Formula	Symmetry	System	Theory	Remark	Result	lab value
ordered In0.5Al0.5P	Pmm2	-	r2SCAN	without LO-TO splitting	highest optical phonon frequency at Γ 451 cm⁻¹	-
AgBiOSe	P4/nmm	-	MACE-MPA-0+D3(BJ) (machine-learned potential)	without LO-TO splitting	highest optical phonon frequency at Γ 392 cm⁻¹	-
Hg2SiSeS3	P1	-	PET-OMAD-S (machine-learned potential)	-	lowest zone-center optical phonon frequency (negative if imaginary) 39.20 cm⁻¹	-
NaLiSnF6	P312	-	r2SCAN	-	me* 0.73 m_0	-
AgCu3Al4 intermetallic	Cmmm	-	PBEsol	-	DOS within ~0.2 eV of EF 0.265 states/eV per atom	-
silver(III) oxide	Fdd2	(100) in-plane biaxial strain of -3%, no out-of-plane cell relaxation	PBEsol	without LO-TO splitting	highest optical phonon frequency at Γ 614 cm⁻¹	-
MgBi4O8	P-1	+2% biaxial strain in the (001) plane	HSE06	-	average volume per atom 16 A^3/atom	-
LaTiSiGe2	I-4m2	-	PBEsol	-	DOS within ~0.2 eV of EF 0.742 states/eV per atom; G_VRH 47.79 GPa; E_VRH 122.1 GPa; c11 146.2 GPa; c12 90.66 GPa; c13 65.51 GPa	-
MgAs2O6	P-31m	-	PBEsol	-	c33 184.1 GPa; c44 57.96 GPa; VRH Poisson's ratio 0.258; polycrystalline P-wave velocity 7.177 km/s; polycrystalline shear wave velocity 4.100 km/s; elastic Debye temperature θD 627.6 K	-
BaSrIr4Ge4	Cmmm	-	PBEsol	-	lowest zone-center optical phonon frequency (negative if imaginary) 77.14 cm⁻¹	-
rock-salt CdS	Fm-3m	-	AM05	-	average volume per atom 20 A^3/atom	CdS (F-43m): volume 24.81 Å³/atom (diffraction)
cesium rubidium magnesium arsenide CsRbMg2As2	P4mm	-	SCAN	-	calculated minimum direct band gap 1.636 eV	-
Ag2HgGeSe2Te2	Fmm2	-3% [100] uniaxial strain	sX-LDA	-	calculated bandgap 0.0 eV	-
AlPd2 intermetallic	I4/mmm	lattice fixed to that of AlAu2	PBEsol	without LO-TO splitting	highest optical phonon frequency at Γ 187 cm⁻¹	-
mercurous nitrite	P2_1/c	-	r²SCAN+D4	-	average volume per atom 17 A^3/atom	-
SrZnSi	P63/mmc	-	r2SCAN	doubtful	phonon contribution to the basal-plane electrical resistivity at 300 K 56.75 μΩ·cm; e-ph resistivity at 300 K (I ∥ c) 239.8 μΩ·cm; electron-phonon coupling parameter 0.174; electronic mean free path at T = 300 K 10.19 nm	-